Calculated properties

As measured, Bi2S3 (orthorhombic, Pnma) has a band gap of 1.3 eV. HSE06 gives Bi$_{2}$S$_{3}$ [P31c] a calculated band gap of 1.76 eV. HSE06 gives ScNb$_{3}$C$_{2}$P$_{2}$ [P3m1] a calculated band gap of 0.00 eV. HSE06 gives CTe2 [P41212] (at 2 GPa) a calculated band gap of 0.36 eV. r2SCAN predicts that NbIr$_{8}$ [I4/mmm] has a calculated band gap of 0.00 eV. When TaO2 (P42/mnm) is measured, the band gap is 0.3 eV (film, spectroscopic ellipsometry). HSE06 predicts that TaO2 [I41/a] (+4.5% shear strain between [110] and [001]) has a calculated band gap of 1.30 eV. SG4 gives WIn$_{8}$ [I4/mmm] a calculated band gap of 0.00 eV. As measured, unstrained SiC (6H, P63mc) has a band gap of 3.0 eV (298 K). MGGAC predicts that SiC [P3m1] ((11$\bar{2}$0) biaxial strain, ε = -1%) has a calculated band gap of 2.39 eV. HSE06 gives Pb6CdSnSe8 [P2/m] (-1% uniaxial strain along [100]) a calculated band gap of 0.43 eV. HSE06 gives Pb$_{3}$H$_{4}$Br$_{2}$ [P$\bar{3}$m1] a calculated band gap of 0.81 eV. mBEEF predicts that bromoform (CHBr3) [P63] has a calculated band gap of 4.56 eV. HSEsol gives MnTaSe3 [P21/m] a calculated band gap of 0.00 eV. As measured, unstrained B (phase not stated) has a band gap of 1.45 eV. PBE0 gives alpha-B [R-3m] (+1.6% biaxial strain in the (11-20) plane) a calculated band gap of 2.66 eV. LDA predicts that strontium copper tellurate [I4/m, #87] (remark: doubtful: the gap is so narrow that the bands may be crossed or inverted) has a calculated band gap of 0.10 eV. DD-RSH-CAM predicts that wolframite InTaO$_{4}$ has a calculated band gap of 6.27 eV. HSE06 predicts that Pb$_{3}$Zn$_{3}$S$_{2}$Se$_{4}$ [Cm] (constrained to the Cd$_{3}$Zn$_{3}$S$_{2}$Se$_{4}$ lattice) has a calculated band gap of 1.77 eV. When PdSe2 (orthorhombic, Pbca) is measured, the band gap is 0.4 eV (polycrystal, thermal gap, p-type). HSEsol gives 1T-PdSe2 [P-3m1] (-1% uniaxial strain along [1-100]) a calculated band gap of 0.00 eV. PBEsol gives In$_{5}$BP$_{3}$Sb$_{3}$ [P3m1] a calculated band gap of 0.00 eV. HSE06 gives Ta2AuNiCu2In2 [P-4m2] a calculated band gap of 0.00 eV. rMGGAC predicts that ZnGeO$_{3}$ ilmenite has a calculated band gap of 3.39 eV. HISS gives C$_{6}$H$_{6}$S$_{6}$ [P2$_{1}$/c] (under an applied pressure of 4.5 GPa) a calculated band gap of 3.73 eV. HSE06 gives Ag3P11 [Cm] (-2% biaxial strain in the (100) plane) a calculated band gap of 1.38 eV. In experiments on ZrS (Fm-3m), the band gap is 0 eV (NaCl type, a metal, no gap). HSE06 gives rock-salt ZrS a calculated band gap of 0.00 eV. WC gives W$_{2}$S$_{3}$ [P2$_{1}$/m] ((001) biaxial strain, ε = +1%) a calculated band gap of 0.00 eV. rev-vdW-DF2 predicts that MnFe3PtNi [Pmm2] (remark: doubtful) has a calculated band gap of 0.00 eV. evGW0@PBEsol gives Al$_{3}$N$_{2}$P [Cmc2$_{1}$] a calculated band gap of 3.81 eV. MS-B86bl gives Mn₃CoRuGe₃ [P6₃22] a calculated band gap of 0.00 eV. r2SCAN predicts that ScPt$_{2}$Cd [Fm$\bar{3}$m] has a calculated band gap of 0.00 eV. As measured, unstrained BaO (NaCl structure, Fm-3m) has a band gap of 3.98 eV (2 K, direct, at X). GW (G0W0 from PBEsol) predicts that NiAs-type BaO [P63/mmc] (-2.4% biaxial strain in the (11-20) plane) has a calculated band gap of 3.67 eV. MN15-L gives Rh2Ni3 [I4/mmm] a calculated band gap of 0.00 eV. HSEsol predicts that ZrRuCoGa [F-43m] (remark: doubtful) has a calculated band gap of 0.36 eV. evGW@r2SCAN predicts that Cd$_{6}$S$_{2}$Se$_{3}$Te [Cm] ((001) biaxial strain, ε = +1.6%) has a calculated band gap of 1.35 eV. GW (G0W0 from HSE06) predicts that In$_{3}$GaAl$_{2}$Sb$_{6}$ [Cm] (ordered Cm structure with 67% unlike-atom pairs) has a calculated band gap of 1.05 eV.